DFT results

Ta2Se3S3 [Pm] / rev-vdW-DF2 / density of states within about 0.4 eV of the Fermi level 0.182 states/eV per atom / energy of mixing from TaSe3 and TaS3 in the P21/m structure 9.292 meV/atom
ScGeO [P4/nmm], (100) slab, 5.5 Å thick film / HSE06 / calculated band gap 0.00 eV
AlCl3, two-dimensional (2D) nanosheet / LDA / ionization potential 8.09 eV
NiIr2La2 [Immm], (100) slab, 8.5 Å thick film / BLYP / density of states within about 0.2 eV of the Fermi level 0.998 states/eV per atom
GaCdAgTeSe2 [Cc] / HSE06 / energy of mixing from AgCdGaTe3 and AgCdGaSe3 in the Cc structure 17.45 meV/atom
MoSc2MgO6 [R3], neutral native Sc interstitial (Sc_i), 40-site supercell / PBEsol (remark: doubtful) / calculated widest gap near the Fermi level 0.466 eV
ilmenite-type TiMgO3 / DD-r2SCANH / calculated widest gap near the Fermi level 5.958 eV / calculated gap between filled and empty levels 5.958 eV [measured: band gap = 3.7 eV (298 K)]
Ir4In2EuGe4 [I-42m], (100) slab, 10.4 Å thick film / HSE06 / calculated band gap 0.00 eV [measured: bulk Ir4In2EuGe4 (I-42m): band gap = 0.26 eV (optical)]
AgAuMn [I4mm], (100) slab, 8.3 Å thick film / PBEsol / work function 4.29 eV
Zr3Hf2ScN6 [C2/m] / PET-OMAD-S (machine-learned potential) (remark: without LO-TO splitting) / highest zone-center phonon 561 cm-1
Pt3Ba [R-3m], (10-10) slab, 6.6 Å thick film / r2SCAN / mean distance to the nearest neighbour 2.671 Å / distance between the film's outermost nuclei 5.194 Å / shortest distance between two atoms 2.541 Å
SnPt8 [I4/mmm] / SevenNet-l3i5 (machine-learned potential) / bulk modulus 221 GPa